Task: estimate the MS0 result for Y<sub>3</sub>CuZn<sub>2</sub>Al<sub>3</sub> in P-62m.
Answer: calculated E<sub>g</sub> 0.00 eV

Q: What does AM05 give for MgZn<sub>3</sub>O<sub>4</sub> in P-43m (6 GPa)?
A: The average volume per atom is 11.4 Å^3/atom.

Task: estimate the r2SCAN+SOC result for VW in Cmmm.
Answer: average volume per atom 14.6 Å^3/atom

Q: What does DFT-LDA give for Al<sub>2</sub>InGaN<sub>4</sub> in Amm2 (remark: without LO-TO splitting)?
A: The top zone-centre optical mode is 737 1/cm.

Task: estimate the HSE result for IrO2 in P42/mnm (-2.4% biaxial strain in the (110) plane).
Answer: DOS within ~0.2 eV of E<sub>F</sub> 0.352 states/eV per atom

Q: What does GW (G₀W₀@r2SCAN) give for magnesium telluride in P4<sub>2</sub>/mnm?
A: The calculated E<sub>g</sub> is 4.06 eV.
Measurements on MgTe (zincblende, F-43m) find a band gap of 3.4 eV (direct, low temperature).

Task: estimate the PBE0 result for SrAgSb in P6<sub>3</sub>/mmc (remark: doubtful).
Answer: calculated direct gap E<sub>g</sub>,dir 1.798 eV

Q: What does MACE-MPA-0 (machine-learned potential) give for Ga2NSb in Pmc21 (remark: doubtful: it relaxed to a cell whose proportions differ from the given one's by over 8%)?
A: The lowest optical-branch frequency at the BZ center (negative for an imaginary mode) is 46.12 1/cm.

Q: What does mBEEF give for Fe2AlGe in Fm-3m?
A: The DOS within ~0.2 eV of E<sub>F</sub> is 0.660 states/eV per atom, the avg. Fermi velocity v<sub>F</sub> is 3.468 10⁵ m/s and the maximum local spin moment is 0.000 μ_B.

Task: estimate the r²SCAN result for AgV<sub>2</sub>Ga<sub>4</sub> in I4/mmm (remark: doubtful: two programs disagree under PBEsol).
Answer: average nearest-neighbor distance 2.619 angstrom and unit cell dimension c 5.230 angstrom

Task: estimate the HSE result for YAuP<sub>2</sub> in I-4m2.
Answer: average volume per atom 19.8 Å^3/atom

Q: What does GFN1-xTB (tight binding) give for In<sub>5</sub>As<sub>4</sub>Sb in I-4 (shear strain of +1.2% between the [001] and [110] directions) (remark: without LO-TO splitting)?
A: The top zone-centre optical mode is 227 1/cm.

Q: What does rVV10 give for Li<sub>2</sub>OsCl<sub>6</sub> in R-3?
A: The average volume per atom is 20.9 Å^3/atom.

Task: estimate the GGA-PBEsol result for Pd2AuIn in P4/mmm (remark: without LO-TO splitting).
Answer: top zone-centre optical mode 187 1/cm

Task: estimate the LDA (VWN) result for CoPd<sub>2</sub>Al<sub>3</sub> in P-3m1.
Answer: DOS within ~0.4 eV of E<sub>F</sub> 0.546 states/eV per atom

Q: What does r²SCAN give for diamond-cubic germanium (1 GPa) (remark: without LO-TO splitting)?
A: The top zone-centre optical mode is 300 1/cm.
In experiments on Ge (Fd-3m), the highest zone-centre phonon is 300 cm⁻¹ (at room temperature, by Raman spectroscopy, on intrinsic Ge).

Task: estimate the GGA-PBEsol result for Sr<sub>4</sub>ZnCdP<sub>2</sub>As<sub>2</sub> in Pm.
Answer: calculated direct gap E<sub>g</sub>,dir 0.339 eV

Q: What does PBEsol+D3 give for AgTeF<sub>6</sub> in Fm-3m (+2.4% biaxial strain parallel to (111), zero out-of-plane strain)?
A: The DOS within ~0.2 eV of E<sub>F</sub> is 0.190 states/eV per atom.

Task: estimate the rVV10 result for ZrMoSe<sub>3</sub>Te in P3m1 (shear strain of +1.5% between the [1-100] and [0001] directions).
Answer: lowest optical-branch frequency at the BZ center (negative for an imaginary mode) 19.34 1/cm

Task: estimate the GW (G₀W₀@HSE06) result for NaGeSb in P63mc.
Answer: calculated E<sub>g</sub> 0.67 eV

Task: estimate the GGA-PBEsol result for Ti<sub>4</sub>Cd<sub>3</sub>Hg in I4/mmm.
Answer: average volume per atom 17.9 Å^3/atom

Q: What does GGA-PBEsol give for V<sub>5</sub>W<sub>4</sub> in P-3m1?
A: The bulk elastic modulus is 252 GPa.

Task: estimate the LC-ωPBE result for Ca<sub>6</sub>SnO<sub>8</sub> in Fm-3m.
Answer: calculated direct gap E<sub>g</sub>,dir 10.28 eV

Q: What does optB86b-vdW give for Ta<sub>2</sub>SiGe<sub>3</sub> in P3m1?
A: The ΔE<sub>f</sub> is 0.75 eV/atom.

Q: What does HSE give for HfPb<sub>2</sub>GeO<sub>8</sub> in Pmmm (at the lattice parameters of HfSn<sub>2</sub>GeO<sub>8</sub>)?
A: The calculated E<sub>g</sub> is 2.26 eV.

Q: What does optB88-vdW give for TiPdIn in P6<sub>3</sub>/mmc?
A: The DOS within ~0.2 eV of E<sub>F</sub> is 0.795 states/eV per atom.

Q: What does GGA-PBEsol give for Zr<sub>4</sub>GaN<sub>2</sub>S in P-6m2?
A: The elastic modulus C<sub>33</sub> is 278.2 GPa, the elastic modulus C<sub>44</sub> is 124.6 GPa, the Hill-averaged Poisson ratio is 0.269, the aggregate compressional wave velocity V<sub>P</sub> is 6.562 km s⁻¹, the transverse sound velocity v<sub>t</sub> of the polycrystalline aggregate is 3.689 km s⁻¹ and the Debye characteristic temperature from elastic data is 493.9 K.

Task: estimate the MACE-MPA-0 (machine-learned potential) result for Nb<sub>3</sub>Ir in Pm-3n.
Answer: average volume per atom 17.4 Å^3/atom
Measurements on it find a volume of 16.92 Å³/atom (diffraction).

Task: estimate the r²SCAN result for Ca<sub>2</sub>Zn<sub>2</sub>GeSn in P-6m2 (remark: without LO-TO splitting).
Answer: top zone-centre optical mode 234 1/cm

Task: estimate the r²SCAN result for Rb2SeCl4IBr in I4mm (+0.75% shear strain between [100] and [001]) (remark: without LO-TO splitting).
Answer: top zone-centre optical mode 264 1/cm

Task: estimate the r²SCAN result for ScInN<sub>2</sub> in I4<sub>1</sub>/amd (+1.5% biaxial strain parallel to (001)).
Answer: average volume per atom 12.3 Å^3/atom

Task: estimate the r2SCAN+rVV10 result for NbBSe in R-3m ([1-100] axis strained uniaxially by -0.75%).
Answer: DOS within ~0.2 eV of E<sub>F</sub> 0.211 states/eV per atom, elastic strain energy 0.714 meV per atom and uniaxial stress σ (positive in tension) -2.055 GPa